{"formula": "MgSb2O6", "sg": "P4_2/mnm", "case": "under biaxial strain of +1.5% in the (001) plane", "xc": "GLLB-SC", "calculated smallest direct gap [eV]": 2.909, "observed": "unstrained MgSb2O6 (P42/mnm): optical gap 4.3 eV (powder, optical)"}
{"formula": "In3Ga2P4As", "sg": "R3m", "xc": "DFT (PBEsol)", "calculated smallest direct gap [eV]": 0.438}
{"formula": "Hf3N2O3", "sg": "Cmcm", "case": "uniaxial strain ε = +0.75% along [001]", "xc": "DFT (PBE)", "calculated smallest direct gap [eV]": 3.408}
{"formula": "marcasite-type FeSe2", "case": "+3% axial strain along [001] at fixed cross-section", "xc": "hybrid DFT (HSE06)", "remark": "doubtful", "calculated smallest direct gap [eV]": 2.195}
{"formula": "alpha-TiNBr", "case": "+1.5% (001) biaxial strain, out-of-plane dimension fixed", "xc": "LDA+U", "calculated smallest direct gap [eV]": 0.887}
{"formula": "4H-ZnS", "sg": "P6_3mc", "xc": "PBE+D4", "calculated smallest direct gap [eV]": 2.274, "observed": "band gap 3.85 eV (4H)"}
{"formula": "Sc3InN4", "sg": "Cmmm", "xc": "DFT (PBE)", "calculated smallest direct gap [eV]": 0.747}
{"formula": "ScYAlN3", "sg": "P3m1", "xc": "DFT (PBEsol)", "calculated smallest direct gap [eV]": 1.393}
{"formula": "InBN2", "sg": "Cm", "case": "uniaxial strain ε = +2% along [010]", "xc": "DFT-LDA", "calculated smallest direct gap [eV]": 0.433}
{"formula": "Al2CS", "sg": "R3m", "case": "+1% axial strain along [1-100] at fixed cross-section", "xc": "HSE06@PBE", "calculated smallest direct gap [eV]": 2.735}
{"formula": "Si2GeO6", "sg": "C222", "case": "+1.6% axial strain along [100] at fixed cross-section", "xc": "PBEsol+D3", "calculated smallest direct gap [eV]": 4.420}
{"formula": "SnSiC2", "sg": "P-4m2", "xc": "DFT (PBE)", "calculated smallest direct gap [eV]": 2.019}